Simulation summary

r²SCAN predicts that Mn3TiN4 (space group Pm-3m) has a shear modulus of 144 GPa and a Young's modulus of 354 GPa. r2SCAN+rVV10 predicts that Cs6Ag3MnTa2Te12 (space group Fddd) has a shear modulus of 5 GPa and a Young's modulus of 13 GPa. r²SCAN gives Ru2PtAl4 intermetallic (space group I4/mmm) a shear modulus of 113 GPa and a Young's modulus of 285 GPa. r²SCAN gives PdPt4Au (space group C2/m) a shear modulus of 51 GPa and a Young's modulus of 141 GPa. In experiments on Hf3AlN (phase not stated), the shear modulus is 100 GPa (ceramic) and the Young's modulus is 246 GPa (ceramic). r²SCAN predicts that hafnium aluminum nitride (Hf3AlN) (space group Cmcm) has a shear modulus of 108 GPa and a Young's modulus of 264 GPa. GGA-PBEsol gives Hf3Tl2GaB3 (space group P321) a shear modulus of 62 GPa and a Young's modulus of 159 GPa. r²SCAN predicts that potassium molybdenum sulfide (K2Mo3S4) (space group R-3) has a shear modulus of 8 GPa and a Young's modulus of 22 GPa. r2SCAN+rVV10 gives cesium strontium tantalum oxide (Cs2Sr2Ta3O10) (space group I4/mmm) a shear modulus of 59 GPa and a Young's modulus of 147 GPa. r²SCAN gives Al10C3N6 (space group R3m) a shear modulus of 128 GPa and a Young's modulus of 314 GPa. r²SCAN gives V5Ni2Ru intermetallic (space group P-4m2) a shear modulus of 110 GPa and a Young's modulus of 284 GPa. r²SCAN predicts that potassium chromium oxide (K2Cr4O13) (space group P21/c) has a shear modulus of 8 GPa and a Young's modulus of 20 GPa. r²SCAN gives YFe5As (space group P4/nmm) a shear modulus of 36 GPa and a Young's modulus of 97 GPa. r2SCAN+rVV10 gives gadolinium iron indium selenide (GdFeIn12Se21) (space group P1) a shear modulus of 13 GPa and a Young's modulus of 35 GPa. r²SCAN gives thiospinel Ni2CoS4 (space group Fd-3m) a shear modulus of 45 GPa and a Young's modulus of 115 GPa. In the lab, Nb2O5 (P2/m) shows a shear modulus of 58.5 GPa (polycrystal, 295 K, sonic resonance). In the lab, Nb2O5 (phase not stated) shows a Young's modulus of 150 GPa (ceramic, 293 K, hot pressed, approximate value). r²SCAN gives niobium oxide (Nb2O5) (space group Pmmn) a shear modulus of 56 GPa and a Young's modulus of 150 GPa. r²SCAN predicts that YPt4Al intermetallic (space group I4/mmm) has a shear modulus of 76 GPa and a Young's modulus of 200 GPa.